Relaxed structures from a DFT study of Pt on In's site in InN (P63mc)

They can include metastable forms and reference structures, such as a clean host or a free molecule. Learned potentials proposed many of the starting structures, and made any amorphous part.

A periodic cell (In69N70Pt, charge +2, atomic moments summing to 0.8 μB), relaxed in r2SCAN with forces of up to 0.11 eV/Å left:
140
Lattice="10.6423 6.1444 -5.7219 3.5474 12.2887 5.7219 12.4161 -3.0722 5.7219" pbc="T T T"
N 10.638 8.273 -3.757
N 8.882 5.126 -3.576
N 12.407 5.121 -3.576
In 7.095 4.096 -2.879
In 10.643 4.083 -2.864
In 8.858 7.165 -2.906
In 12.425 7.162 -2.912
N 12.396 7.177 -0.754
N 1.619 1.02 -0.695
N 7.095 4.094 -0.713
N 10.645 4.091 -0.7
N 14.201 4.098 -0.703
N 17.787 4.097 -0.707
N 8.885 7.174 -0.749
N 15.959 7.163 -0.717
N 10.638 10.233 -0.732
N 14.189 10.236 -0.707
N 12.41 13.307 -0.705
In 7.078 2.046 -0.023
In 10.639 2.043 -0.007
In 14.183 2.05 -0.008
In 3.524 2.054 -0.02
In 5.323 5.115 -0.022
In 8.87 5.122 -0.025
In 12.418 5.126 -0.027
In 15.981 5.119 -0.023
In 19.538 5.137 -0.014
In 7.098 8.185 -0.027
In 10.64 8.197 -0.007
In 14.183 8.188 -0.028
In 17.726 8.191 -0.02
In 8.867 11.267 -0.019
In 12.415 11.258 -0.018
In 15.968 11.256 -0.016
In 14.193 14.303 -0.013
N 3.535 2.05 2.135
N 7.089 2.044 2.147
N 5.318 5.111 2.145
N 8.869 5.119 2.143
N 12.415 5.126 2.142
N 15.967 5.114 2.147
N 19.521 5.125 2.14
N 7.098 8.183 2.141
N 14.181 8.187 2.141
N 17.732 8.188 2.149
N 8.871 11.262 2.149
N 5.322 -1.027 2.156
N 10.651 2.04 2.18
N 14.173 2.039 2.18
N 17.738 2.045 2.153
N 1.783 5.133 2.163
N 10.64 8.192 2.152
N 21.263 8.215 2.169
N 12.411 11.262 2.151
N 15.96 11.262 2.156
N 19.503 11.271 2.153
N 10.643 14.339 2.161
N 14.185 14.334 2.155
N 17.73 14.342 2.151
In 5.317 1.021 2.837
In 8.86 1.026 2.839
In 12.412 1.004 2.844
In 15.964 1.026 2.839
In 7.096 4.095 2.837
In 10.644 4.103 2.836
In 14.185 4.101 2.833
In 17.738 4.094 2.837
In 5.324 7.159 2.836
In 8.868 7.164 2.844
In 12.413 7.169 2.848
In 15.955 7.165 2.834
In 23.051 7.239 2.836
In 7.101 10.23 2.829
In 10.643 10.239 2.849
In 14.185 10.235 2.836
In 17.734 10.237 2.841
In 8.868 13.307 2.837
In 15.961 13.312 2.843
In 19.501 13.317 2.849
In 17.741 16.383 2.848
In 3.552 4.096 2.853
In 19.498 7.172 2.855
In 21.275 10.268 2.86
In 12.414 13.306 2.851
N 10.822 -2.018 5.038
N 8.875 1.019 5.011
N 15.947 1.012 5.01
N 7.1 4.089 5.008
N 10.65 4.088 5.009
N 14.172 4.078 5.007
N 17.739 4.087 5.004
N 5.327 7.158 5.007
N 8.869 7.167 5.012
N 12.412 7.164 5.018
N 15.956 7.156 5.008
N 19.511 7.163 5.017
N 3.552 10.205 4.999
N 7.089 10.246 5.003
N 10.64 10.24 5.022
N 14.186 10.234 5.013
N 17.74 10.234 5.016
N 21.287 10.251 5.028
N 8.827 13.308 5.011
N 12.406 13.31 5.027
N 15.961 13.32 5.015
N 19.51 13.318 5.027
N 23.076 13.334 5.015
N 12.396 0.921 5.13
Pt 12.424 -1.006 5.677
In 10.593 2.073 5.74
In 14.225 2.062 5.738
In 8.864 5.122 5.705
In 12.413 5.123 5.714
In 15.964 5.109 5.693
In 7.093 8.186 5.702
In 10.639 8.19 5.71
In 14.187 8.186 5.697
In 17.731 8.182 5.695
In 5.303 11.204 5.711
In 8.866 11.258 5.708
In 12.416 11.259 5.708
In 15.963 11.267 5.67
In 19.506 11.266 5.71
In 23.064 11.268 5.713
In 21.289 14.336 5.707
In 24.868 14.287 5.714
N 15.969 11.272 7.85
N 12.415 5.123 7.882
N 15.966 5.108 7.861
N 10.637 8.19 7.882
N 14.195 8.187 7.882
N 17.735 8.181 7.874
N 12.432 11.256 7.897
N 19.497 11.258 7.896
In 14.218 10.235 8.511
In 17.719 10.227 8.513
In 14.192 4.112 8.574
In 15.966 7.147 8.551
In 12.412 7.171 8.563
In 10.645 10.236 8.562

A periodic cell (In35N36Pt, charge +3), relaxed in HSE06 with forces of up to 0.11 eV/Å left:
72
Lattice="10.6423 0 0 5.3212 9.2165 0 0 0 11.4437" pbc="T T T"
In 3.59 2.103 0.02
In 7.062 2.101 0.019
In 5.332 5.126 0
In 8.819 5.137 0.015
In 12.485 5.13 0.017
In 7.083 8.139 0.016
In 14.217 8.136 0.018
In 10.648 8.195 0.015
N 10.648 2.041 1.907
N 3.557 2.055 2.156
N 7.091 2.057 2.156
N 5.325 5.12 2.161
N 8.864 5.12 2.152
N 12.43 5.117 2.152
N 7.097 8.182 2.153
N 10.647 8.191 2.171
N 14.198 8.181 2.155
In 1.831 0.991 2.829
In 8.813 0.989 2.834
In 10.645 4.156 2.833
In 5.325 1.016 2.874
In 3.56 4.1 2.88
In 7.09 4.102 2.88
In 5.326 7.159 2.877
In 8.88 7.17 2.872
In 12.413 7.168 2.871
N 1.775 1.03 4.976
N 5.33 1.029 5.033
N 8.881 1.029 4.98
N 3.555 4.098 5.037
N 7.107 4.099 5.038
N 10.65 4.093 4.981
N 5.333 7.175 5.035
N 8.876 7.171 5.033
N 12.427 7.17 5.031
In 10.65 2.05 5.665
In 3.555 2.053 5.706
In 7.104 2.054 5.709
In 5.33 5.124 5.714
In 8.877 5.124 5.71
In 12.426 5.122 5.707
In 7.103 8.196 5.708
In 10.652 8.196 5.715
In 14.2 8.193 5.706
N 10.642 2.043 7.837
N 3.538 2.04 7.897
N 7.106 2.04 7.901
N 5.324 5.117 7.883
N 8.882 5.112 7.904
N 12.408 5.111 7.898
N 7.098 8.202 7.9
N 10.645 8.19 7.885
N 14.193 8.198 7.896
In 1.757 1.035 8.501
In 8.887 1.029 8.498
In 10.646 4.07 8.498
In 5.322 1.015 8.552
In 3.556 4.097 8.554
In 7.091 4.098 8.556
In 5.324 7.16 8.554
In 8.879 7.171 8.557
In 12.411 7.169 8.552
N 5.326 1.026 10.741
N 3.56 4.102 10.729
N 7.103 4.101 10.731
N 5.329 7.173 10.73
N 8.88 7.175 10.739
N 12.421 7.17 10.74
N 1.604 1.145 10.81
N 9.041 1.125 10.809
N 10.659 3.889 10.797
Pt 10.636 2.048 11.404

A periodic cell (In35N36Pt, charge +2, net moment 1 μB), relaxed in HSE06:
72
Lattice="10.6423 0 0 5.3212 9.2165 0 0 0 11.4437" pbc="T T T"
In 8.824 5.142 0.02
In 12.461 5.131 0.019
In 14.234 8.145 0
In 10.651 8.192 0.003
N 10.644 2.117 1.939
N 3.549 2.052 2.144
N 7.099 2.058 2.146
N 7.088 8.193 2.146
N 14.206 8.2 2.148
N 5.318 5.113 2.158
N 8.848 5.144 2.165
N 12.432 5.14 2.162
N 10.647 8.198 2.164
In 1.797 1.013 2.808
In 8.848 1.02 2.817
In 10.637 4.17 2.823
In 5.325 1.026 2.854
In 3.549 4.097 2.869
In 7.089 4.102 2.872
In 5.324 7.157 2.861
In 8.87 7.19 2.866
In 12.422 7.188 2.865
N 1.768 1.033 4.968
N 5.331 1.033 5.021
N 8.89 1.035 4.976
N 3.548 4.096 5.032
N 7.106 4.098 5.035
N 10.648 4.104 4.981
N 5.329 7.166 5.021
N 8.877 7.175 5.029
N 12.429 7.175 5.029
In 3.55 2.047 5.7
In 7.109 2.05 5.706
In 10.653 2.064 5.677
In 5.326 5.118 5.712
In 8.878 5.127 5.712
In 12.42 5.125 5.712
In 7.098 8.197 5.694
In 10.652 8.2 5.71
In 14.205 8.198 5.697
N 10.652 2.05 7.848
N 3.537 2.026 7.888
N 7.116 2.029 7.896
N 5.32 5.099 7.88
N 8.883 5.106 7.9
N 12.402 5.106 7.901
N 7.095 8.182 7.875
N 10.647 8.187 7.88
N 14.199 8.19 7.883
In 1.76 1.007 8.52
In 8.902 1.018 8.516
In 5.326 1.012 8.556
In 3.545 4.082 8.557
In 7.096 4.088 8.559
In 10.641 4.072 8.559
In 5.325 7.145 8.554
In 8.877 7.165 8.556
In 12.417 7.166 8.555
N 5.338 1.027 10.741
N 3.537 4.079 10.732
N 7.107 4.089 10.732
N 5.331 7.133 10.726
N 8.884 7.172 10.733
N 12.431 7.173 10.738
N 1.632 1.031 10.771
N 9.053 1.074 10.78
N 10.621 3.98 10.848
In 3.556 2.058 11.439
In 7.109 2.074 11.442
Pt 10.66 2.062 11.396
In 5.321 5.092 11.438
In 7.083 8.132 11.44

A periodic cell (In35N36Pt, charge +1, net moment 2 μB), relaxed in HSE06 with forces of up to 0.12 eV/Å left:
72
Lattice="10.6423 0 0 5.3212 9.2165 0 0 0 11.4437" pbc="T T T"
In 3.541 2.048 0.011
In 8.819 5.134 0.014
In 12.412 5.112 0.009
In 7.084 8.141 0.016
In 10.647 8.194 0.001
N 7.129 2.055 2.14
N 10.728 2.091 2.05
N 14.214 8.213 2.139
N 3.58 2.049 2.163
N 5.32 5.117 2.162
N 8.867 5.13 2.168
N 12.436 5.139 2.161
N 7.108 8.178 2.17
N 10.656 8.196 2.165
In 1.817 1.011 2.831
In 8.909 1.044 2.811
In 10.655 4.132 2.832
In 5.354 1.027 2.853
In 3.551 4.095 2.869
In 7.097 4.1 2.859
In 5.328 7.164 2.858
In 8.886 7.173 2.871
In 12.437 7.187 2.852
N 1.791 1.023 4.997
N 5.336 1.031 5.022
N 8.897 1.038 4.983
N 3.548 4.095 5.037
N 7.103 4.104 5.023
N 10.652 4.107 4.998
N 5.333 7.169 5.023
N 8.883 7.174 5.036
N 12.432 7.174 5.022
In 3.557 2.045 5.718
In 7.114 2.055 5.694
In 10.67 2.061 5.679
In 5.325 5.122 5.713
In 8.878 5.123 5.711
In 12.419 5.127 5.718
In 7.104 8.196 5.711
In 10.658 8.2 5.714
In 14.206 8.203 5.694
N 10.65 2.048 7.845
N 3.528 2.028 7.903
N 7.094 2.043 7.874
N 5.304 5.108 7.883
N 8.864 5.112 7.889
N 12.39 5.109 7.903
N 7.088 8.187 7.889
N 10.641 8.189 7.885
N 14.187 8.189 7.873
In 8.882 1.029 8.504
In 1.745 1.012 8.571
In 5.32 1.019 8.565
In 3.531 4.085 8.569
In 7.082 4.094 8.562
In 10.62 4.071 8.571
In 5.315 7.155 8.563
In 8.868 7.165 8.566
In 12.412 7.166 8.565
N 5.331 1.031 10.747
N 8.989 1.096 10.697
N 3.517 4.077 10.742
N 7.076 4.105 10.734
N 5.32 7.149 10.735
N 8.878 7.172 10.741
N 12.427 7.171 10.746
N 1.67 1.007 10.806
N 10.574 4.011 10.8
In 7.117 2.075 11.425
Pt 10.657 2.054 11.392
In 5.294 5.106 11.438
In 14.222 8.197 11.424

A periodic cell (In35N36Pt, net moment 3 μB), relaxed in HSE06 with forces of up to 0.11 eV/Å left:
72
Lattice="10.6423 0 0 5.3212 9.2165 0 0 0 11.4437" pbc="T T T"
N 10.642 2.039 2.12
N 3.554 2.047 2.16
N 7.09 2.048 2.16
N 5.324 5.118 2.161
N 8.868 5.118 2.156
N 12.421 5.117 2.157
N 7.099 8.183 2.158
N 10.645 8.19 2.161
N 14.191 8.182 2.16
In 1.775 1.02 2.825
In 8.868 1.019 2.824
In 10.644 4.089 2.825
In 8.872 7.164 2.85
In 5.322 1.02 2.853
In 3.549 4.094 2.853
In 7.097 4.094 2.853
In 5.323 7.167 2.854
In 12.417 7.162 2.851
N 1.783 1.025 5.001
N 5.329 1.026 5.024
N 8.874 1.025 5
N 3.556 4.099 5.022
N 7.103 4.099 5.023
N 10.651 4.098 5.002
N 5.33 7.172 5.024
N 8.878 7.171 5.021
N 12.424 7.17 5.022
In 3.552 2.05 5.708
In 7.107 2.05 5.709
In 10.65 2.049 5.687
In 5.329 5.123 5.713
In 8.88 5.121 5.706
In 12.422 5.121 5.707
In 7.105 8.199 5.708
In 10.651 8.195 5.714
In 14.197 8.199 5.709
N 3.546 2.046 7.881
N 7.1 2.046 7.883
N 10.644 2.045 7.851
N 5.323 5.12 7.882
N 8.874 5.117 7.88
N 12.414 5.117 7.88
N 7.098 8.195 7.881
N 10.645 8.191 7.885
N 14.192 8.195 7.882
In 1.763 1.03 8.569
In 5.323 1.024 8.572
In 8.882 1.031 8.575
In 3.548 4.095 8.569
In 7.097 4.095 8.57
In 10.643 4.08 8.567
In 5.323 7.169 8.57
In 8.87 7.166 8.573
In 12.419 7.166 8.573
N 1.762 1.045 10.749
N 5.33 1.034 10.746
N 3.559 4.103 10.739
N 7.1 4.103 10.74
N 10.652 4.073 10.742
N 5.33 7.173 10.741
N 8.877 7.172 10.744
N 12.428 7.17 10.746
N 8.894 1.041 10.752
In 3.549 2.063 11.438
In 7.112 2.063 11.438
Pt 10.668 2.057 11.416
In 5.33 5.127 11.434
In 8.876 5.114 11.433
In 12.426 5.112 11.434
In 7.096 8.199 11.436
In 10.651 8.197 11.434
In 14.209 8.202 11.437

A periodic cell (In35N36Pt, charge -1), relaxed in HSE06:
72
Lattice="10.6423 0 0 5.3212 9.2165 0 0 0 11.4437" pbc="T T T"
Pt 10.647 1.574 0.475
N 3.527 2.022 2.137
N 7.108 2.022 2.135
N 8.844 5.132 2.146
N 12.431 5.128 2.144
N 5.319 5.083 2.16
N 14.186 8.148 2.169
N 7.095 8.151 2.174
N 10.642 8.186 2.155
N 10.628 2.096 2.384
In 5.318 1.022 2.821
In 3.532 4.073 2.836
In 7.104 4.072 2.837
In 10.636 4.17 2.823
In 5.319 7.132 2.849
In 8.871 7.159 2.847
In 12.409 7.155 2.848
In 1.789 0.968 2.865
In 8.838 0.963 2.869
N 1.788 1.012 5.026
N 5.325 1.026 5.004
N 8.86 1.008 5.03
N 3.547 4.081 5.01
N 7.102 4.079 5.011
N 10.646 4.137 5
N 5.325 7.151 5.019
N 8.874 7.175 5.018
N 12.418 7.174 5.019
In 10.645 2.076 5.64
In 3.552 2.039 5.723
In 7.098 2.038 5.727
In 5.325 5.101 5.703
In 8.869 5.126 5.712
In 12.422 5.125 5.713
In 7.095 8.182 5.715
In 10.646 8.195 5.714
In 14.198 8.18 5.721
N 10.64 2.096 7.792
N 3.535 2.026 7.897
N 7.108 2.025 7.901
N 5.319 5.091 7.871
N 8.851 5.132 7.864
N 12.429 5.131 7.865
N 7.079 8.187 7.873
N 10.641 8.189 7.885
N 14.202 8.187 7.88
In 1.702 1.037 8.551
In 5.32 1.017 8.591
In 8.939 1.037 8.553
In 3.534 4.086 8.57
In 7.104 4.086 8.571
In 10.638 4.109 8.609
In 5.321 7.141 8.571
In 8.856 7.17 8.586
In 12.422 7.168 8.586
N 1.613 1.014 10.7
N 9.05 1.009 10.707
N 3.536 4.079 10.738
N 7.113 4.077 10.738
N 10.641 4.264 10.69
N 5.327 7.097 10.735
N 8.837 7.225 10.748
N 5.326 1.05 10.765
N 12.454 7.222 10.75
In 3.452 2.032 11.405
In 7.199 2.03 11.404
In 5.325 5.062 11.429
In 8.895 5.135 11.403
In 12.39 5.128 11.401
In 7.042 8.2 11.438
In 10.645 8.192 11.42
In 14.251 8.192 11.437

A periodic cell (In35N36Pt, charge +1), relaxed in HSE06:
72
Lattice="10.6423 0 0 5.3212 9.2165 0 0 0 11.4437" pbc="T T T"
In 8.831 5.147 0.042
In 12.445 5.136 0.034
In 10.653 8.193 0
N 10.626 2.209 1.979
N 3.536 2.055 2.135
N 7.103 2.062 2.14
N 7.075 8.215 2.143
N 14.211 8.22 2.147
N 5.314 5.109 2.163
N 8.829 5.176 2.191
N 12.437 5.169 2.183
N 10.645 8.209 2.166
In 5.321 1.042 2.841
In 1.752 1.051 2.788
In 8.878 1.055 2.803
In 10.63 4.205 2.839
In 5.321 7.16 2.849
In 3.539 4.098 2.868
In 7.089 4.103 2.874
In 8.857 7.218 2.869
In 12.43 7.212 2.867
N 1.761 1.04 4.961
N 5.331 1.04 5.014
N 8.895 1.042 4.974
N 3.543 4.098 5.036
N 7.107 4.099 5.042
N 10.647 4.125 5.001
N 5.326 7.16 5.012
N 8.877 7.183 5.033
N 12.428 7.183 5.035
In 3.545 2.046 5.698
In 7.113 2.048 5.709
In 10.653 2.082 5.684
In 5.324 5.116 5.715
In 8.877 5.134 5.729
In 12.418 5.133 5.729
In 7.091 8.202 5.683
In 10.652 8.209 5.715
In 14.21 8.206 5.693
N 3.538 2.016 7.883
N 7.125 2.019 7.897
N 10.659 2.056 7.851
N 5.318 5.082 7.884
N 8.888 5.1 7.913
N 12.395 5.102 7.916
N 7.092 8.16 7.854
N 10.648 8.186 7.885
N 14.202 8.175 7.871
In 1.758 0.983 8.527
In 8.918 1.003 8.53
In 5.33 1.013 8.567
In 3.537 4.071 8.569
In 7.102 4.078 8.572
In 10.64 4.065 8.628
In 5.326 7.131 8.557
In 8.874 7.162 8.566
In 12.42 7.164 8.567
N 1.643 0.955 10.725
N 5.346 1.033 10.749
N 9.085 1.015 10.749
N 3.521 4.063 10.742
N 7.117 4.075 10.743
N 5.331 7.091 10.726
N 8.887 7.171 10.737
N 12.435 7.177 10.745
N 10.61 4.041 10.909
In 3.515 2.021 11.418
In 7.165 2.043 11.426
Pt 10.69 2.073 11.401
In 5.317 5.057 11.439
In 7.076 8.125 11.425
In 14.248 8.145 11.434

A periodic cell (In35N36Pt, net moment 1 μB), relaxed in HSE06 with forces of up to 0.11 eV/Å left:
72
Lattice="10.6423 0 0 5.3212 9.2165 0 0 0 11.4437" pbc="T T T"
In 8.802 5.147 0.02
In 12.388 5.124 0.002
In 7.093 8.108 0.014
N 10.716 2.1 2.036
N 7.124 2.054 2.143
N 14.212 8.216 2.142
N 3.571 2.04 2.157
N 5.307 5.109 2.158
N 8.849 5.135 2.181
N 12.426 5.144 2.162
N 7.098 8.17 2.176
N 10.652 8.195 2.158
In 1.787 1.018 2.81
In 5.349 1.026 2.842
In 8.93 1.061 2.785
In 10.643 4.118 2.815
In 12.436 7.191 2.843
In 3.535 4.087 2.855
In 7.085 4.098 2.856
In 5.319 7.157 2.851
In 8.882 7.176 2.869
N 1.783 1.022 4.99
N 5.338 1.03 5.016
N 8.901 1.041 4.976
N 3.54 4.09 5.028
N 7.094 4.1 5.024
N 10.648 4.105 4.995
N 5.324 7.162 5.018
N 8.883 7.174 5.033
N 12.432 7.176 5.018
In 3.552 2.039 5.71
In 7.118 2.05 5.696
In 10.668 2.063 5.695
In 5.315 5.116 5.711
In 8.875 5.12 5.705
In 12.412 5.126 5.714
In 7.098 8.194 5.697
In 10.657 8.2 5.711
In 14.204 8.21 5.694
N 3.532 2.02 7.891
N 7.104 2.041 7.873
N 10.662 2.053 7.865
N 5.295 5.099 7.88
N 8.856 5.111 7.877
N 12.385 5.111 7.898
N 7.086 8.17 7.866
N 10.642 8.188 7.881
N 14.192 8.194 7.872
In 8.893 1.032 8.547
In 1.76 0.986 8.589
In 5.327 1.018 8.569
In 3.519 4.075 8.569
In 7.079 4.093 8.565
In 10.61 4.085 8.606
In 5.314 7.149 8.563
In 8.867 7.161 8.568
In 12.417 7.168 8.569
N 5.356 1.033 10.744
N 9 1.1 10.72
N 3.494 4.061 10.74
N 7.061 4.106 10.734
N 5.314 7.129 10.732
N 8.889 7.169 10.734
N 12.443 7.184 10.743
N 1.758 0.896 10.785
N 10.532 4.113 10.815
Pt 10.788 2.109 11.307
In 3.541 2.013 11.439
In 7.154 2.07 11.42
In 5.271 5.088 11.432
In 10.653 8.194 11.431
In 14.239 8.228 11.418

A periodic cell (In35N36Pt, charge +3), relaxed in DD-RSH-CAM with forces of up to 0.13 eV/Å left:
72
Lattice="10.6423 0 0 5.3212 9.2165 0 0 0 11.4437" pbc="T T T"
In 3.588 2.106 0.021
In 7.065 2.102 0.02
In 5.331 5.126 0.001
In 8.818 5.135 0.016
In 12.486 5.128 0.018
In 7.081 8.139 0.017
In 14.22 8.137 0.018
In 10.648 8.195 0.016
N 10.647 2.042 1.906
N 3.558 2.055 2.157
N 7.09 2.058 2.157
N 5.325 5.12 2.163
N 8.863 5.121 2.154
N 12.431 5.118 2.154
N 7.097 8.181 2.154
N 10.647 8.191 2.172
N 14.198 8.18 2.155
In 1.832 0.991 2.824
In 8.812 0.989 2.83
In 10.644 4.157 2.829
In 5.324 1.016 2.873
In 3.56 4.1 2.88
In 7.089 4.102 2.88
In 5.326 7.158 2.877
In 8.879 7.171 2.872
In 12.413 7.168 2.871
N 1.775 1.03 4.974
N 5.33 1.029 5.034
N 8.882 1.029 4.978
N 3.555 4.098 5.038
N 7.108 4.1 5.039
N 10.65 4.093 4.979
N 5.333 7.175 5.036
N 8.877 7.171 5.034
N 12.427 7.17 5.032
In 10.65 2.05 5.662
In 3.554 2.052 5.705
In 7.104 2.054 5.709
In 5.33 5.124 5.714
In 8.877 5.124 5.71
In 12.426 5.122 5.707
In 7.103 8.196 5.707
In 10.652 8.197 5.716
In 14.2 8.193 5.705
N 10.642 2.042 7.833
N 3.538 2.04 7.896
N 7.106 2.04 7.902
N 5.324 5.117 7.883
N 8.882 5.112 7.904
N 12.408 5.111 7.899
N 7.098 8.202 7.9
N 10.645 8.19 7.886
N 14.192 8.198 7.896
In 1.755 1.035 8.5
In 8.889 1.03 8.498
In 10.646 4.067 8.498
In 5.322 1.015 8.553
In 3.555 4.097 8.554
In 7.091 4.097 8.557
In 5.324 7.16 8.555
In 8.878 7.171 8.558
In 12.411 7.169 8.553
N 5.326 1.026 10.742
N 3.562 4.103 10.729
N 7.102 4.101 10.731
N 5.33 7.171 10.73
N 8.88 7.175 10.74
N 12.421 7.17 10.741
N 1.602 1.145 10.809
N 9.043 1.126 10.809
N 10.658 3.888 10.797
Pt 10.638 2.049 11.405

A periodic cell (In35N36Pt, charge +2, net moment 1 μB), relaxed in DD-RSH-CAM with forces of up to 0.13 eV/Å left:
72
Lattice="10.6423 0 0 5.3212 9.2165 0 0 0 11.4437" pbc="T T T"
In 7.108 2.079 0.001
In 8.822 5.141 0.019
In 12.459 5.129 0.017
In 14.236 8.15 0.002
In 10.652 8.191 0.004
N 10.644 2.108 1.937
N 3.551 2.052 2.145
N 7.097 2.059 2.148
N 7.088 8.19 2.148
N 14.205 8.198 2.149
N 5.317 5.114 2.159
N 8.847 5.143 2.165
N 12.432 5.139 2.161
N 10.647 8.197 2.164
In 1.8 1.011 2.805
In 8.846 1.019 2.815
In 10.636 4.167 2.816
In 5.325 1.025 2.855
In 3.548 4.096 2.869
In 7.088 4.103 2.872
In 5.324 7.157 2.861
In 8.871 7.188 2.866
In 12.422 7.186 2.864
N 1.769 1.033 4.967
N 5.331 1.032 5.022
N 8.89 1.036 4.976
N 3.548 4.096 5.032
N 7.106 4.098 5.036
N 10.648 4.103 4.976
N 5.329 7.166 5.023
N 8.877 7.176 5.029
N 12.429 7.175 5.03
In 3.551 2.048 5.699
In 7.109 2.05 5.706
In 10.654 2.064 5.676
In 5.326 5.119 5.712
In 8.878 5.126 5.71
In 12.419 5.125 5.71
In 7.098 8.196 5.694
In 10.652 8.2 5.711
In 14.205 8.199 5.698
N 10.653 2.05 7.846
N 3.537 2.026 7.888
N 7.116 2.029 7.897
N 5.319 5.1 7.881
N 8.881 5.107 7.898
N 12.401 5.107 7.9
N 7.095 8.182 7.876
N 10.648 8.186 7.881
N 14.198 8.192 7.885
In 1.759 1.008 8.522
In 8.905 1.021 8.518
In 5.326 1.012 8.556
In 3.544 4.082 8.557
In 7.095 4.088 8.559
In 10.64 4.072 8.557
In 5.325 7.146 8.555
In 8.877 7.165 8.556
In 12.417 7.166 8.555
N 5.34 1.026 10.741
N 3.537 4.079 10.731
N 7.103 4.092 10.731
N 5.331 7.134 10.727
N 8.884 7.172 10.733
N 12.433 7.175 10.74
N 1.636 1.028 10.773
N 9.053 1.082 10.784
N 10.616 3.981 10.845
In 3.557 2.059 11.439
Pt 10.664 2.064 11.396
In 5.319 5.093 11.438
In 7.083 8.132 11.442

A periodic cell (In35N36Pt, charge +1, net moment 2 μB), relaxed in DD-RSH-CAM with forces of up to 0.27 eV/Å left:
72
Lattice="10.6423 0 0 5.3212 9.2165 0 0 0 11.4437" pbc="T T T"
In 3.541 2.049 0.01
In 8.821 5.132 0.014
In 12.413 5.112 0.008
In 7.083 8.143 0.015
In 10.647 8.194 0.002
N 7.127 2.054 2.142
N 10.722 2.088 2.054
N 14.213 8.211 2.142
N 3.579 2.049 2.163
N 5.32 5.116 2.162
N 8.866 5.13 2.168
N 12.435 5.139 2.161
N 7.107 8.177 2.17
N 10.656 8.196 2.166
In 1.815 1.011 2.828
In 8.906 1.042 2.814
In 10.654 4.13 2.829
In 5.352 1.027 2.853
In 3.55 4.094 2.868
In 7.096 4.101 2.859
In 5.328 7.163 2.858
In 8.886 7.173 2.871
In 12.436 7.186 2.852
N 1.791 1.023 4.995
N 5.337 1.031 5.023
N 8.895 1.037 4.986
N 3.549 4.095 5.036
N 7.103 4.104 5.025
N 10.652 4.107 4.997
N 5.333 7.169 5.024
N 8.883 7.175 5.036
N 12.432 7.175 5.022
In 3.557 2.045 5.716
In 7.113 2.055 5.696
In 10.67 2.061 5.677
In 5.325 5.122 5.713
In 8.878 5.123 5.71
In 12.42 5.127 5.717
In 7.104 8.197 5.71
In 10.658 8.2 5.714
In 14.206 8.202 5.696
N 10.651 2.048 7.843
N 3.529 2.028 7.902
N 7.095 2.043 7.876
N 5.304 5.108 7.883
N 8.864 5.112 7.888
N 12.391 5.11 7.902
N 7.088 8.187 7.888
N 10.641 8.189 7.886
N 14.187 8.19 7.876
In 8.885 1.031 8.505
In 1.746 1.013 8.568
In 5.32 1.019 8.565
In 3.531 4.085 8.568
In 7.083 4.094 8.562
In 10.62 4.071 8.568
In 5.315 7.156 8.563
In 8.868 7.165 8.566
In 12.413 7.166 8.565
N 5.332 1.031 10.748
N 8.992 1.097 10.701
N 3.519 4.078 10.742
N 7.076 4.105 10.735
N 5.321 7.149 10.735
N 8.877 7.172 10.742
N 12.428 7.172 10.747
N 1.67 1.008 10.802
N 10.575 4.011 10.795
In 7.118 2.077 11.427
Pt 10.656 2.054 11.39
In 5.295 5.106 11.439
In 14.224 8.197 11.426

A periodic cell (In35N36Pt, net moment 3 μB), relaxed in DD-RSH-CAM with forces of up to 0.12 eV/Å left:
72
Lattice="10.6423 0 0 5.3212 9.2165 0 0 0 11.4437" pbc="T T T"
N 10.642 2.039 2.123
N 3.554 2.047 2.16
N 7.09 2.048 2.161
N 5.324 5.118 2.162
N 8.868 5.118 2.156
N 12.421 5.117 2.158
N 7.099 8.183 2.158
N 10.645 8.19 2.161
N 14.19 8.182 2.16
In 1.776 1.02 2.825
In 8.868 1.02 2.824
In 10.644 4.09 2.825
In 8.872 7.164 2.85
In 5.322 1.021 2.853
In 3.55 4.094 2.852
In 7.097 4.094 2.853
In 5.323 7.167 2.854
In 12.417 7.163 2.85
N 1.783 1.026 5.001
N 5.33 1.026 5.024
N 8.875 1.025 5
N 3.557 4.099 5.022
N 7.103 4.099 5.023
N 10.651 4.098 5.002
N 5.33 7.172 5.024
N 8.878 7.171 5.021
N 12.424 7.17 5.022
In 7.107 2.05 5.708
In 10.65 2.049 5.687
In 3.553 2.05 5.707
In 5.33 5.124 5.712
In 8.88 5.121 5.706
In 12.422 5.121 5.706
In 7.105 8.199 5.707
In 10.651 8.195 5.714
In 14.197 8.199 5.708
N 3.546 2.045 7.881
N 7.1 2.045 7.882
N 10.643 2.044 7.852
N 5.323 5.12 7.882
N 8.874 5.117 7.88
N 12.414 5.117 7.88
N 7.097 8.194 7.882
N 10.645 8.191 7.885
N 14.191 8.195 7.882
In 1.764 1.03 8.569
In 5.323 1.024 8.572
In 8.882 1.03 8.573
In 3.548 4.095 8.569
In 7.097 4.095 8.569
In 10.643 4.08 8.567
In 5.323 7.169 8.57
In 8.87 7.166 8.573
In 12.418 7.166 8.573
N 1.763 1.044 10.748
N 5.33 1.034 10.746
N 3.56 4.103 10.739
N 7.101 4.104 10.74
N 10.653 4.075 10.742
N 5.331 7.172 10.741
N 8.877 7.172 10.744
N 12.428 7.17 10.746
N 8.891 1.039 10.751
In 3.549 2.063 11.437
In 7.111 2.063 11.438
Pt 10.666 2.056 11.418
In 5.33 5.127 11.434
In 8.876 5.115 11.433
In 12.426 5.113 11.434
In 7.096 8.199 11.435
In 10.651 8.197 11.434
In 14.209 8.201 11.437
